Compound & Symmetry & System & Theory & Remark & Result & experimental value \\
\hline
trigonal CdSnS (cadmium tin sulfide) & P3m1, #156 & under biaxial strain of +1.2% in the (0001) plane & r²SCAN & - & out-of-plane strain normal to (0001) -1.114 % & - \\
tetragonal Hf-Ir compound HfIr & P4/mmm, #123 & at the lattice parameters of NbIr & DFT-LDA & - & Debye temperature from elastic constants 244.3 K & - \\
1T-NbS2 & P-3m1, #164 & under uniaxial strain of -1.5% in the [0001] direction, other dimensions fixed & r²SCAN+D3(BJ) & - & electronic DOS in a window of about ±0.2 eV centered on the Fermi energy 0.600 states/eV per atom; mean Fermi velocity ⟨vF⟩ 4.539 10⁵ m/s & - \\
monoclinic Mg2BeCd2HgTe6 & Pm, #6 & - & PET-OMat-S (machine-learned potential) & - & atomic volume 33.2 Å3/atom & - \\
orthorhombic Rh-Pd-Pt compound Rh2Pd3Pt3 & C222, #21 & - & PBEsol+SOC & - & electronic DOS in a window of about ±0.2 eV centered on the Fermi energy 1.759 states/eV per atom & - \\
Pb4SnS3Se2 & I4/mmm & +1% uniaxial strain along [110] & GGA-PBEsol & - & energy relative to the unstrained structure 1.082 meV/atom; uniaxial stress (tension positive) 1.329 GPa & - \\
Hg2SiSe4 & I-42m & - & r²SCAN & - & calculated smallest direct gap 1.155 eV & - \\
tetragonal Ga2In2P3As & I-4m2, #119 & - & HSE & - & calculated energy band gap 1.26 eV & - \\
rhombohedral ScInGaAlSe6 & R3, #146 & - & HSE & - & calculated energy band gap 1.87 eV & - \\
LaFeO3 & Imma & - & HSE12 & - & magnetic moment per atom 0.00 μB/atom & LaFeO3 (orthorhombic perovskite, Pnma): saturation moment per atom = 0.0088 μB (single crystal, in a saturating field, weak ferromagnetic moment of canted antiferromagnet) \\
SiGe & I-4m2 & - & GGA-PBEsol & - & electronic DOS in a window of about ±0.2 eV centered on the Fermi energy 0.360 states/eV per atom; mean Fermi velocity ⟨vF⟩ 13.14 10⁵ m/s & - \\
Na2LiSbSe4 & I-4 & on the lattice of Na2LiPSe4 & TASK & - & CBM effective mass 0.69 m_e & - \\
Sc3CoCu2Al3 & P-62m & - & MS-B86bl & - & electronic DOS in a window of about ±0.2 eV centered on the Fermi energy 0.882 states/eV per atom & - \\
cubic BaAlBr6 (barium aluminum bromide) & Fm-3m, #225 & - & MS-B86bl & - & atomic volume 47.4 Å3/atom & - \\
monoclinic Fe2P2O7 & C2/m, #12 & ε_[010] = +1%, uniaxial & PBE0 & - & magnetic moment per atom 0.73 μB/atom & - \\
tetragonal PuNTe & P4/nmm, #129 & - & GGA-PBEsol & - & lattice parameter a 3.858 Å; c-axis lattice parameter 7.376 Å; mass density 11.67 g cm⁻³; mean NN distance 2.538 Å; minimum first-shell coordination distance d_min of N 2.221 Å; first-shell N bond distance (max.) 2.221 Å & - \\
tetragonal Cd4SSe2Te & P4/mmm, #123 & external pressure of 1.5 GPa & MACE-MPA-0 (machine-learned potential) & - & atomic volume 23.8 Å3/atom & - \\
tetragonal Cu-Al compound Cu2Al & I4/mmm, #139 & - & r²SCAN & - & atomic volume 12.3 Å3/atom & - \\
orthorhombic Mn-Fe-Co compound MnFeCo6 & Cmmm, #65 & - & PET-OMat-S (machine-learned potential) & - & G_VRH 127.5 GPa; Hill Young's modulus EH 228.2 GPa; VRH Poisson's ratio -0.105; isotropic aggregate VP 4.993 km/s; transverse acoustic velocity vT in polycrystalline form 3.694 km/s; Debye temperature from elastic constants 543.8 K & - \\
triclinic CH8N4O4Te & P-1, #2 & - & HSE06+BSE & - & ground-state direct-exciton binding energy 2.029 eV; energy of the lowest optically active exciton 3.368 eV & - \\
tetragonal La2NiIn4Ge2 (lanthanum nickel indium germanide) & I4/mmm, #139 & - & MACE-MPA-0 (machine-learned potential) & - & E_form -0.47 eV atom⁻¹ & - \\
hexagonal CsHF2 & P63/mmc, #194 & - & Hartree-Fock & without LO-TO splitting & ω_max(Γ) 1414 cm⁻¹ & - \\
Mn3Pt7 & C2/m & spins ferromagnetic & BEEF-vdW & - & magnetic moment per atom 1.28 μB/atom & - \\
LiAlSe2 & I-42d & - & GGA-PBEsol & - & calculated energy band gap 2.90 eV & LiAlSe2 (Pna21): band gap = 3.6 eV (powder, optical band gap) \\